Simulation summary

crystal & symmetry & system & experiment & theory & remark & result \\
\hline
SiGe & Cm & - & - & GGA-PBEsol & - & shear modulus (Hill average) 56.62 GPa; Young's modulus (Hill average) 137.9 GPa \\
orthorhombic RuAsP & Pmn2$_{1}$, no. 31 & - & - & GGA-PBEsol & - & shear modulus (Hill average) 128.8 GPa; Young's modulus (Hill average) 314.2 GPa; Poisson's ratio (Hill average) 0.220; longitudinal speed of sound in a polycrystal 6.945 km/s; transverse speed of sound in a polycrystal 4.163 km/s \\
hexagonal TiSiC$_{2}$ & P6$_{3}$mc, no. 186 & - & - & PET-MAD-S 1.6 (machine-learned potential) & - & shear modulus (Hill average) 102.4 GPa; Young's modulus (Hill average) 257.8 GPa; elastic constant C11 347.8 GPa; elastic constant C12 98.54 GPa; elastic constant C13 84.34 GPa; elastic constant C33 368.7 GPa \\
rhombohedral Al$_{3}$Ga$_{4}$As$_{7}$ & R3m, no. 160 & R3m order with 14% unlike pairs & - & PET-MAD-S 1.6+D3(BJ) (machine-learned potential) & - & shear modulus (Hill average) 40.54 GPa; Young's modulus (Hill average) 101.5 GPa \\
tetragonal PdCo$_{4}$Fe$_{5}$ & P4/m, no. 83 & - & - & PET-OMat-S (machine-learned potential) & - & shear modulus (Hill average) 50.89 GPa; Young's modulus (Hill average) 139.0 GPa; elastic constant C11 259.7 GPa; elastic constant C12 105.7 GPa; elastic constant C13 158.8 GPa; elastic constant C33 186.3 GPa \\
SnPt2S3Se3 & P3m1 & - & - & PET-OMat-S+D3(BJ) (machine-learned potential) & doubtful: it relaxed to a cell whose proportions differ from the given one's by over 8% & shear modulus (Hill average) 35.53 GPa; Young's modulus (Hill average) 88.11 GPa; elastic constant C11 162.7 GPa; elastic constant C12 47.52 GPa; elastic constant C13 31.05 GPa; elastic constant C33 51.06 GPa \\
tetragonal FeMnNb$_{2}$ & P4/mmm, no. 123 & - & - & PET-OMat-S (machine-learned potential) & - & shear modulus (Hill average) 68.52 GPa; Young's modulus (Hill average) 183.2 GPa; elastic constant C11 302.4 GPa; elastic constant C12 132.4 GPa; elastic constant C13 132.0 GPa; elastic constant C33 288.3 GPa \\
WNb3Si4 & Pm & - & - & PET-MAD-S 1.6 (machine-learned potential) & doubtful: it relaxed to a cell whose proportions differ from the given one's by over 8% & shear modulus (Hill average) 107.5 GPa; Young's modulus (Hill average) 273.1 GPa \\
hexagonal V$_{2}$ScN$_{2}$I & P$\bar{6}$m2, no. 187 & - & - & PET-OMat-S (machine-learned potential) & - & shear modulus (Hill average) 74.64 GPa; Young's modulus (Hill average) 183.1 GPa; elastic constant C11 230.2 GPa; elastic constant C12 56.40 GPa; elastic constant C13 43.14 GPa; elastic constant C33 258.6 GPa \\
monoclinic AlB$_{3}$N$_{3}$P & Cm, no. 8 & - & - & MACE-MPA-0+D3(BJ) (machine-learned potential) & - & shear modulus (Hill average) 45.95 GPa; Young's modulus (Hill average) 118.3 GPa; Poisson's ratio (Hill average) 0.287 \\
trigonal AlGaP$_{2}$ & P3m1, no. 156 & - & - & GGA-PBE & - & shear modulus (Hill average) 48.32 GPa; Young's modulus (Hill average) 120.5 GPa; elastic constant C11 149.3 GPa; elastic constant C12 49.44 GPa; elastic constant C13 36.70 GPa \\
trigonal SiSSe & P3m1, no. 156 & on the lattice of GeSSe & - & PBE+D3(BJ) & - & shear modulus (Hill average) 25.07 GPa; Young's modulus (Hill average) 58.45 GPa; elastic constant C11 123.3 GPa; elastic constant C12 26.99 GPa; elastic constant C13 4.74 GPa \\
hexagonal Hg$_{2}$SSe & P6$_{3}$mc, no. 186 & - & - & GGA-PBE & doubtful & shear modulus (Hill average) 14.09 GPa; Young's modulus (Hill average) 38.31 GPa; elastic constant C11 65.10 GPa; elastic constant C12 39.74 GPa; elastic constant C13 30.89 GPa; elastic constant C33 76.93 GPa \\
Ti4Ni3P8 & P-4m2 & - & - & PET-OMat-S (machine-learned potential) & - & shear modulus (Hill average) 76.52 GPa; Young's modulus (Hill average) 194.2 GPa; elastic constant C11 232.0 GPa; elastic constant C12 92.39 GPa; elastic constant C13 99.25 GPa; elastic constant C33 213.1 GPa \\
RbMgScN2 & P-4m2 & - & - & MACE-MPA-0 (machine-learned potential) & - & shear modulus (Hill average) 17.54 GPa; Young's modulus (Hill average) 46.82 GPa; elastic constant C11 114.5 GPa; elastic constant C12 70.19 GPa; elastic constant C13 8.53 GPa; elastic constant C33 65.51 GPa \\
orthorhombic Fe$_{2}$Mn$_{2}$N & Pmma, no. 51 & - & - & MACE-MPA-0 (machine-learned potential) & - & shear modulus (Hill average) 90.47 GPa; Young's modulus (Hill average) 227.3 GPa \\
trigonal AlCuCo & P3m1, no. 156 & - & - & PET-OMat-S (machine-learned potential) & - & shear modulus (Hill average) 52.68 GPa; Young's modulus (Hill average) 139.5 GPa; elastic constant C11 209.3 GPa; elastic constant C12 99.06 GPa; elastic constant C13 78.69 GPa; elastic constant C33 261.1 GPa \\
orthorhombic SnSi$_{2}$C$_{3}$ & Cmc2$_{1}$, no. 36 & - & - & PET-OMAD-S (machine-learned potential) & - & shear modulus (Hill average) 134.8 GPa; Young's modulus (Hill average) 324.9 GPa; Poisson's ratio (Hill average) 0.206; Vickers hardness (empirical estimate) 20.35 GPa; longitudinal speed of sound in a polycrystal 8.618 km/s; transverse speed of sound in a polycrystal 5.246 km/s \\
In3GaAs3Sb & Amm2 & - & - & LDA & - & shear modulus (Hill average) 27.47 GPa; Young's modulus (Hill average) 70.90 GPa; Poisson's ratio (Hill average) 0.290; Vickers hardness (empirical estimate) 4.148 GPa; longitudinal speed of sound in a polycrystal 4.045 km/s; transverse speed of sound in a polycrystal 2.198 km/s \\
trigonal Al$_{2}$NP & P3m1, no. 156 & - & - & PET-OMAD-S (machine-learned potential) & - & shear modulus (Hill average) 46.00 GPa; Young's modulus (Hill average) 121.0 GPa; elastic constant C11 162.2 GPa; elastic constant C12 74.68 GPa; elastic constant C13 65.97 GPa; elastic constant C33 264.6 GPa \\
Ag2TaNbO6 & R3 & - & - & MACE-MPA-0 (machine-learned potential) & - & shear modulus (Hill average) 39.05 GPa; Young's modulus (Hill average) 106.0 GPa; elastic constant C11 201.8 GPa; elastic constant C12 103.1 GPa; elastic constant C13 82.58 GPa; elastic constant C33 176.9 GPa \\
hexagonal Ca$_{2}$SbBr & P$\bar{6}$m2, no. 187 & - & - & PET-OMat-S (machine-learned potential) & - & shear modulus (Hill average) 10.01 GPa; Young's modulus (Hill average) 26.66 GPa; Poisson's ratio (Hill average) 0.332 \\
VMoGeSi3 & Amm2 & - & - & PET-MAD-S 1.6 (machine-learned potential) & - & shear modulus (Hill average) 157.7 GPa; Young's modulus (Hill average) 364.6 GPa \\
Ba2GaTaO6 & P4/mmm & - & - & MACE-MPA-0 (machine-learned potential) & - & shear modulus (Hill average) 85.43 GPa; Young's modulus (Hill average) 213.2 GPa; elastic constant C11 274.6 GPa; elastic constant C12 92.59 GPa; elastic constant C13 93.40 GPa; elastic constant C33 181.8 GPa \\
zinc blende ZnS & F$\bar{4}$3m, no. 216 & - & shear modulus 31.5 GPa (295 K, Voigt-Reuss-Hill average of measured elastic constants), Young's modulus 75 GPa (zincblende) & MACE-MPA-0 (machine-learned potential) & - & shear modulus (Hill average) 31.00 GPa; Young's modulus (Hill average) 81.16 GPa; energy relative to the P63mc (form 1) structure -2.06 meV/atom \\
orthorhombic ZnMg$_{3}$F$_{8}$ & Pmmm, no. 47 & - & - & SevenNet-l3i5+D3(BJ) (machine-learned potential) & - & shear modulus (Hill average) 45.74 GPa; Young's modulus (Hill average) 118.2 GPa \\
diamond cubic Si & Fd-3m & - & shear modulus 68.1 GPa (treated as isotropic solid), Young's modulus 169 GPa (diamond, 298 K, in the (111) plane), C11 166 GPa (diamond, ultrasonic wave propagation), C12 64 GPa (cubic, single crystal, 298 K), C44 79.6 GPa (single crystal, 298 K, adiabatic) & rev-vdW-DF2 & - & shear modulus (Hill average) 65.11 GPa; Young's modulus (Hill average) 157.0 GPa; elastic constant C11 155.5 GPa; elastic constant C12 55.58 GPa; elastic constant C44 77.74 GPa \\
rock salt LaSb & Fm$\bar{3}$m, no. 225 & - & - & GGA-PBE & - & shear modulus (Hill average) 29.27 GPa; Young's modulus (Hill average) 73.97 GPa; elastic constant C11 126.8 GPa; elastic constant C12 14.93 GPa; elastic constant C44 18.39 GPa; Poisson's ratio (Hill average) 0.264 \\
NiCuIn & P3m1 & - & - & SevenNet-0 (machine-learned potential) & - & shear modulus (Hill average) 17.08 GPa; Young's modulus (Hill average) 48.95 GPa; elastic constant C11 125.4 GPa; elastic constant C12 116.7 GPa; elastic constant C13 112.7 GPa; elastic constant C33 175.5 GPa \\
trigonal Al$_{3}$AsSb$_{2}$ & P3m1, no. 156 & - & - & PET-OMAD-S (machine-learned potential) & - & shear modulus (Hill average) 29.30 GPa; Young's modulus (Hill average) 74.49 GPa; elastic constant C11 97.92 GPa; elastic constant C12 34.21 GPa; elastic constant C13 29.08 GPa; elastic constant C33 107.6 GPa \\
orthorhombic HAlO$_{2}$ & Pmn2$_{1}$, no. 31 & - & shear modulus 145.2 GPa (single crystal, Brillouin scattering), longitudinal speed of sound 10.04 km/s (single crystal, 295 K, Brillouin scattering), transverse speed of sound 6.41 km/s (single crystal, 295 K, Brillouin scattering) & PET-OMAD-S (machine-learned potential) & - & shear modulus (Hill average) 151.9 GPa; Young's modulus (Hill average) 352.7 GPa; Poisson's ratio (Hill average) 0.161; longitudinal speed of sound in a polycrystal 10.29 km/s; transverse speed of sound in a polycrystal 6.541 km/s; elastic Debye temperature 1119 K \\
rock-salt TiC & Fm-3m & - & shear modulus 186 GPa (single crystal, 298 K), Young's modulus 440 GPa, C11 500 GPa, C12 113 GPa (NaCl structure), C44 175 GPa, Poisson's ratio 0.19 & GFN1-xTB (tight binding) & - & shear modulus (Hill average) 140.5 GPa; Young's modulus (Hill average) 359.7 GPa; elastic constant C11 463.6 GPa; elastic constant C12 177.4 GPa; elastic constant C44 138.8 GPa; Poisson's ratio (Hill average) 0.280 \\